ScSeCl (space group Pmmn, orthorhombic), nanosheet, 1 layer thick
functional: HISS
calculated smallest direct gap: 2.975 eV
hole mass (harmonic mean over directions): 0.360 m_e

TaOI2 (space group C2/m, monoclinic), nanosheet, 1 layer thick
functional: HSE06+D3
calculated smallest direct gap: 2.007 eV

RbBr2Cl (010) (space group Cm, monoclinic), 7.7 Å slab
functional: LDA
calculated smallest direct gap: 1.814 eV

lithium iodide (space group Fm-3m, cubic)
functional: LDA (VWN)
calculated smallest direct gap: 4.098 eV
expt.: band gap = 6.1 eV (NaCl structure)

OsCs2O2F4 (010) (space group C2/m, monoclinic), 6.3 Å slab
functional: HSE06
calculated smallest direct gap: 3.202 eV

K4BeP2 (space group R-3m), (11-20) surface, 11.0 Å film
functional: HSE06
calculated smallest direct gap: 1.172 eV

ordered InCl0.6I0.4 (space group C2/m, monoclinic)
functional: LDA
calculated smallest direct gap: 1.337 eV

GaSiO3 (space group P-31m, trigonal)
functional: HSE06
calculated smallest direct gap: 5.409 eV

scandium indium nitride (Sc2InN3) (space group Pmmn, orthorhombic), (010)-oriented surface, 4.5 Å slab
functional: HSE06
calculated smallest direct gap: 2.694 eV

Na2PdCl6 (space group R-3), sheet, 2 layers
functional: HSE06+D3
calculated smallest direct gap: 3.104 eV

TiSiC2 (space group P-4m2, tetragonal)
functional: HSE06
calculated smallest direct gap: 1.054 eV

monoclinic HfO2 (space group P21/c), (110) surface, 7.2 Å film
functional: r2SCAN+D3(BJ)
calculated smallest direct gap: 4.506 eV
expt.: bulk HfO2 (monoclinic, P21/c): smallest direct gap = 5.61 eV (powder, 300 K, diffuse reflectance)